Ba2SrY4O9 in R3 by HSE06 -> calculated least direct gap 5.24 eV
Ta3O7F in Cmmm, orthorhombic by r²SCAN -> volume 12 Å³ per atom
Rb2AgAuCl6 in I4/mmm by HSEsol -> calculated band gap 1.3 eV
LiNi3Si2O8 in C2/m, monoclinic by HSE06 -> volume 9 Å³ per atom
double perovskite Ba2CdWO6 by r²SCANh -> volume 15 Å³ per atom
Cs5ScO2I4 in P-1, triclinic by r²SCAN -> net magnetic moment 0.0 μB per atom
RbYO2 in P6_3/mmc, hexagonal by PBE -> volume 17 Å³ per atom
K4BeMnS4 in P4_2/mmc, tetragonal by r²SCAN -> largest atomic moment 4.01 μB, magnetisation 0.00 T, lead of parallel spins over the best other order -240 meV per magnetic atom
Li2TcCl6 in P-31m, trigonal by r²SCAN -> calculated band gap 1.7 eV
Co3O4 in Cmmm, orthorhombic, compare: structure by PBEsol against the same structure -> energy in PBEsol above the lower structure in its try's report 40 meV per atom
half-Heusler TiNiSn in F-43m, cubic by r²SCAN -> density 7.27 g/cm³, energy above competing phases -144 meV/atom, cohesive energy 4.78 eV/atom [experiment: density 7.14 g/cm³ (AgAsMg type, powder, X-ray density)]
CO2 in Pa-3, cubic by HSE06 -> calculated least direct gap 8.63 eV
MnFeCoNi in F-43m by PBE -> formation energy 0.0 eV per atom
MnNb3S6 in P6_322, hexagonal by r²SCAN+rVV10 -> density 4.82 g/cm³, energy above competing phases -35 meV/atom, cohesive energy 5.56 eV/atom, states at Fermi level 0.33 per eV per atom [experiment: density 4.78 g/cm³ (X-ray)]
β-MgCl2 by HSE06 -> calculated band gap 6.9 eV [experiment: MgCl2 (R-3m): band gap 7.5 eV (estimated from Cl K X-ray emission and absorption spectra)]
Ce2OsIr3 in P6_3/mmc, hexagonal by PBE -> volume 18 Å³ per atom